DFT results

crystal & space group & case & method & result & experiment \\
\hline
Ba2 Ce1 S5 Zn1 & Cmc2$_{1}$ & - & r²SCAN+rVV10 & conduction-band effective mass 29.00 mₑ & - \\
stannite CuZn$_{2}$InSe$_{4}$ & - & - & DFT (r2SCAN) & C$_{11}$ 84.7 GPa; C$_{12}$ 52.4 GPa; C$_{13}$ 52.7 GPa; C$_{33}$ 85.3 GPa; C$_{44}$ 37.5 GPa; C$_{66}$ 36.6 GPa & - \\
Ba1 Cu1 S4 Th1 & P2$_{1}$/m & - & hybrid DFT (HSE06) & theoretical energy gap including spin-orbit interaction 0.00 eV & - \\
Cu1 Mn1 Rh14 & P4/mmm & - & DFT (r2SCAN) & μ$_{0M}$ 0.078 T; spin polarization of the density of states at the Fermi level 3 % & - \\
In1 Pd2 Sr1 & R$\bar{3}$m & - & DFT (r2SCAN) & Pd 4d PDOS per atom integrated over occupied states 9.5; centroid of the occupied Pd 4d PDOS (E$_{F}$ = 0) -2.85 eV; In 5s PDOS per atom integrated over occupied states 1.3; centroid of the occupied In 5s PDOS (E$_{F}$ = 0) -5.89 eV; In 5p PDOS per atom integrated over occupied states 2.3; centroid of the occupied In 5p PDOS (E$_{F}$ = 0) -2.55 eV & - \\
Ir1 Ni1 Si1 & F$\bar{4}$3m & - & DFT (r2SCAN) & distance between the nearest iridium and silicon atoms 2.36 Å; distance between the nearest nickel and silicon atoms 2.36 Å & - \\
VOF3 & Pc & - & r²SCAN+rVV10 & C$_{11}$ 38.0 GPa; C$_{12}$ 10.9 GPa; C$_{13}$ 16.8 GPa; C$_{22}$ 29.5 GPa; C$_{23}$ 19.3 GPa; C$_{33}$ 49.5 GPa & - \\
Br2 N2 Sr1 & C2/m & - & r²SCAN+rVV10 & Bader volume averaged over Sr sites 19.7 Å^3; Bader volume averaged over N sites 19.1 Å^3; Bader volume averaged over Br sites 43.9 Å^3 & - \\
I1 In2 Li1 S3 & Cm & - & r²SCAN+rVV10 & m$_{e}$*[010] 0.24 mₑ; m$_{e}$* at 3° from the ab-plane normal 0.29 mₑ; electron effective mass at 3° from the a axis 0.39 mₑ & - \\
Cl5 H1 K2 Sn1 & Cmc2$_{1}$ & tin-119 Mössbauer spectra & r²SCAN+rVV10 & isomer shift at Sn nuclei (CaSnO$_{3}$ or SnO$_{2}$ standard) 4.37 mm/s; Mössbauer quadrupole splitting of tin 0.60 mm/s; zz component of the Sn electric-field-gradient tensor in its principal axis system -7.08 ×10²¹ V/m²; tin electric field gradient (EFG) asymmetry parameter 0.35 & - \\
Ag2 Au15 Ba2 & R$\bar{3}$m & - & DFT (r2SCAN) & real permittivity ε′ at 633 nm -13; imaginary relative permittivity (2nk) at 633 nm 11 & - \\
O8 Se2 Tl1 V1 & C2/m & - & DFT (r2SCAN) & m$_{e}$*[010] 1.6 mₑ; effective electron mass at 2° to the c direction 16 mₑ & - \\
Bi2 K3 S6 Tl1 & C2/m & - & hybrid DFT (HSE06) & theoretical E$_{g}$ 1.9 eV & - \\
Cu2 Ge1 Pd6 & C2/m & - & DFT (r2SCAN) & reflectivity at 450 nm 57 %; reflectivity at 550 nm 64 %; reflectivity at 633 nm 68 %; reflectivity at 650 nm 68 % & - \\
C6H4B2O4 & Pbca & - & r²SCAN+rVV10 shifted to the HSE06 gap & RI (long-wavelength limit) 1.76; optical dielectric constant 3.09; refractive index at 589 nm 1.80; double refraction at long wavelengths 0.124; optical birefringence at 589 nm 0.142; Abbe coefficient 23 & - \\
In2 Se3 Zr1 & P2$_{1}$/m & - & r²SCAN+rVV10 & energy above the convex hull 39 meV/atom; energy of cohesion 4.19 eV atom⁻¹; theoretical density 5.69 g/cc & - \\
B1 Ir6 Sn2 & Fm$\bar{3}$m & - & DFT (r2SCAN) & K$_{0}$ 275 GPa & - \\
CaCdO2 & P4/mmm & - & r²SCAN+SOC & r2SCAN gap with SOC 1.00 eV & Cd0.5Ca0.5O (alloy, Fm-3m): optical gap = 2.83 eV \\
Al3 Pt1 & P2$_{1}$/m & - & DFT (r2SCAN) & reflectivity at 450 nm 59 %; reflectivity at 550 nm 57 %; reflectivity at 633 nm 61 %; reflectivity at 650 nm 61 % & - \\
Sc2RhPd & Fm-3m & - & DFT (r2SCAN) & shear elastic modulus 36.9 GPa; Young's modulus E 102 GPa; Poisson's ratio 0.37; theoretical density 7.22 g/cc; hydrostatic bulk modulus 135 GPa; elastic anisotropy (universal index) 0.76 & - \\
Bi1 S2 Sr4 & Cmcm & - & r²SCAN+rVV10 & Bader partial charge averaged over Sr sites 1.38 e; Bader partial charge averaged over Bi sites -2.02 e; Bader partial charge averaged over S sites -1.58 e & - \\
K2 O9 P2 W1 & C2/c & - & DFT (r2SCAN) & Bader partial charge averaged over K sites 0.90 e; Bader partial charge averaged over W sites 3.09 e; Bader partial charge averaged over P sites 3.87 e; Bader partial charge averaged over O sites -1.40 e & - \\
B2 C1 Rh2 Y1 & I4/mmm & - & DFT (r2SCAN) & 400–700 nm absorption cross section per volume of a sphere in water in the small-particle limit 16 μm²/μm³; 700–1350 nm absorption cross section per volume of a sphere in water in the small-particle limit 6.6 μm²/μm³ & - \\
MnRhIrO6 & P-31c & - & r²SCAN+U & shear elastic modulus 47.9 GPa; Young's modulus E 124 GPa; Poisson's ratio 0.30; theoretical density 7.76 g/cc; hydrostatic bulk modulus 102 GPa; elastic anisotropy (universal index) 2.9 & - \\